compound, space group, system, theory, remark, result, lab value
Pb5SSe4, I4/mmm, -, SCAN, -, average electron effective mass 0.15 m₀, -
SnSi5C6, "P3m1, No. 156", (0001)-plane biaxial strain: -2.4%, r²SCAN, -, calculated Eg (direct) 2.408 eV, -
CuBrCl, P21/m, -, rVV10, doubtful, max. atomic spin moment ms 0.193 μB, -
Pt3Au, P-6m2, -, r²SCAN+rVV10, -, ΔHf 0.05 eV/atom, -
orthorhombic Ga2Se3, -, -, PBEsol, without LO-TO splitting, highest phonon wavenumber at q = 0 (without LO–TO splitting) 275 1/cm, -
NaRb2TlBr6 (sodium rubidium thallium bromide), "R-3, No. 148", -, SevenNet-0 (machine-learned potential), doubtful: the cell is unstable against strain in DFT, GH 5.61 GPa; polycrystalline Young's modulus (Hill) 14.87 GPa; stiffness matrix element C11 24.96 GPa; stiffness matrix element C12 13.89 GPa; stiffness matrix element C13 9.49 GPa; stiffness matrix element C33 16.58 GPa, -
ScIn2Ga2N5 (scandium indium gallium nitride), "Imm2, No. 44", -, HSE06, -, calculated band gap 1.85 eV, -
HfV2C2 (hafnium vanadium carbide), "Immm, No. 71", -, MS-B86bl, -, calculated band gap 0.00 eV, -
NaNbS2 (sodium niobium sulfide), "P-6m2, No. 187", -, PBEsol, -, calculated band gap 0.47 eV, -
RuSi (ruthenium silicide), "Pnma, No. 62", -, r²SCAN+SOC, -, electronic density of states near the Fermi level (within about 0.2 eV) 0.646 states/eV per atom, -
YGa3N4, Pmm2, on the lattice of InGa3N4, BEEF-vdW, -, calculated band gap 1.52 eV, -
CaTiF6, Fm-3m, -, r²SCAN, without LO-TO splitting, highest phonon wavenumber at q = 0 (without LO–TO splitting) 655 1/cm, -
Ag4TiTe4 (silver titanium telluride), "I-42m, No. 121", -, BLYP, -, ΔHf -0.28 eV/atom, -
Cd4S3Se, "Pmm2, No. 25", -, HSE06, -, calculated band gap 1.84 eV, -
Mg3VO4 (magnesium vanadium oxide), "P2/c, No. 13", (100)-plane biaxial strain: -3.6%, HSE06, -, V/N 8.9 Å³ per atom, -
CdSnO3 (cadmium tin oxide), "P21/m, No. 11", -, PBEsol, -, incompressibility 109 GPa, CdSnO3 (phase not stated): bulk modulus 185 GPa
Zr-Cu-Al-Sn compound Zr3CuAl3Sn2, "P-62m, No. 189", -, optB88-vdW, "doubtful: the average over energy may be far from the value at the Fermi level itself, and can even change the other way", electronic density of states near the Fermi level (within about 0.2 eV) 0.252 states/eV per atom, -
Ir3Ga2Al, P4/mmm, "+1.5% biaxial strain in the (001) plane, other dimensions held", SevenNet-0 (machine-learned potential), -, energy difference ΔE with respect to the unstrained lattice 8.463 meV per atom; mean in-plane stress (negative in compression) 6.115 GPa, -
Sc2Ni3Rh3B4, Cmmm, -, PET-OMat-S (machine-learned potential), -, V/N 11.7 Å³ per atom, -
MnCuZn6, P4/mmm, -, r²SCAN, -, magnetic moment per atom 0.43 μ_B/atom, -
Ti-Cu compound Ti3Cu, "I4/mmm, No. 139", -, PBEsol, -, "electronic density of states near the Fermi level (within about 0.2 eV) 1.450 states/eV per atom; ⟨vF⟩ 1.863 10⁵ m/s; direction-averaged Drude plasma frequency 3.710 eV; ħω_p,ab 3.942 eV; unscreened plasma frequency along c 3.196 eV; direction-averaged ρλ 8.994 10⁻¹⁶ Ω m²", -
NaTlFe2S4 (sodium thallium iron sulfide), "Cm, No. 8", -, MS0, not the ground state; doubtful, electronic density of states near the Fermi level (within about 0.4 eV) 0.826 states/eV per atom, -
InGa4Sb5 (indium gallium antimonide), "Imm2, No. 44", -, PET-OMAD-S (machine-learned potential), -, incompressibility 46 GPa, -
3R-AgInO2, -, -2.4% [1-100] uniaxial strain, GLLB-SC, -, calculated band gap 1.28 eV, "AgInO2 (R-3m): optical gap 2.1 eV (from a Tauc plot, at an unstated temperature, by diffuse reflectance, on a powder)"